When In2GaF5 (space group I4mm) (uniaxially strained by +1% along [110]) is calculated with rVV10 (remark: without LO-TO splitting), the top optical phonon is 556 cm-1.
When Ge3P2As (space group C2/m) is calculated with PET-OMAD-S (machine-learned potential) (remark: without LO-TO splitting), the top optical phonon is 360 cm-1.
We ran MACE-MPA-0 (machine-learned potential) on Ba2Cu3Ga (space group Pmm2) (remark: without LO-TO splitting) and found that its top optical phonon is 154 cm-1.
We ran r²SCAN on Hg5S4Se (space group I-4) (remark: without LO-TO splitting) and found that its top optical phonon is 271 cm-1.
We ran LDA on 2H-NbS2 (space group P63/mmc) (uniaxially strained by +1% along [11-20]) (remark: without LO-TO splitting) and found that its top optical phonon is 413 cm-1. Experimentally, unstrained NbS2 (3-layer polytype, R3m) has a highest zone-centre phonon of 450 cm⁻¹ (Raman spectroscopy).
When MnSi2 (space group P4/mmm) is calculated with GGA-PBEsol (remark: doubtful: differences from other cells or methods may come from unequal k-meshes, smearings or other settings; without LO-TO splitting), the top optical phonon is 479 cm-1.
When Rb2MnF4 (space group I4/mmm) is calculated with HSE12 (remark: not the ground state; without LO-TO splitting), the top optical phonon is 369 cm-1.
When AlSbO4 (space group P3121) is calculated with GGA-PBEsol (remark: without LO-TO splitting), the top optical phonon is 916 cm-1.
We ran PET-OMAD-S (machine-learned potential) on CdAlSbS (space group R3m) (remark: without LO-TO splitting) and found that its top optical phonon is 406 cm-1.
When AuBiS2 (space group R-3m) (+1.5% biaxial strain in the (0001) plane, other dimensions held) is calculated with r²SCAN (remark: without LO-TO splitting), the top optical phonon is 379 cm-1.
We ran HSE06 on NbMo2C (space group Cmcm) (cell parameters taken from NbV2C) (remark: without LO-TO splitting) and found that its top optical phonon is 657 cm-1.
When BaPd2Sn (space group R-3m) (cell parameters taken from BaRh2Sn) is calculated with GGA-PBEsol (remark: without LO-TO splitting), the top optical phonon is 200 cm-1.
When AlB2As3 (space group P3m1) is calculated with PET-MAD-S 1.6 (machine-learned potential) (remark: without LO-TO splitting), the top optical phonon is 666 cm-1.
We ran GGA-PBEsol on AlNbO4 (space group F-43m) (remark: without LO-TO splitting) and found that its top optical phonon is 1029 cm-1.
When CsRbK2Se2 (space group P4mm) is calculated with LDA (remark: without LO-TO splitting), the top optical phonon is 167 cm-1.
When LaCuOTe (space group P4/nmm) (cell parameters taken from AcCuOTe) is calculated with SevenNet-0 (machine-learned potential) (remark: without LO-TO splitting), the top optical phonon is 389 cm-1.
When MgSn2 (space group R-3m) is calculated with GGA-PBEsol (remark: without LO-TO splitting), the top optical phonon is 221 cm-1.
When SrZn3Ag2 (space group P6/mmm) is calculated with SevenNet-0 (machine-learned potential) (remark: without LO-TO splitting), the top optical phonon is 159 cm-1.
We ran HISS on AlB2-type CrB2 (space group P6/mmm) (remark: without LO-TO splitting) and found that its top optical phonon is 946 cm-1.
We ran GGA-PBEsol on NaSbS2 (space group Pm) (remark: without LO-TO splitting) and found that its top optical phonon is 342 cm-1.
We ran r²SCAN on InGa2Al2N5 (space group I-4m2) (remark: without LO-TO splitting) and found that its top optical phonon is 768 cm-1.
When HfSe (space group P-6m2) is calculated with PET-OMAD-S (machine-learned potential) (remark: without LO-TO splitting), the top optical phonon is 225 cm-1.
We ran HSE06 on Sc2PBi (space group P63/mmc) (at 1 GPa) (remark: without LO-TO splitting) and found that its top optical phonon is 297 cm-1.
We ran GFN1-xTB (tight binding) on InP (sheared by +5.4% between the [001] and [110] axes) (remark: without LO-TO splitting) and found that its top optical phonon is 338 cm-1. Measurements on unstrained InP (zinc blende, F-43m) find a highest zone-centre phonon of 305 cm⁻¹ (single crystal, 300 K, Raman scattering).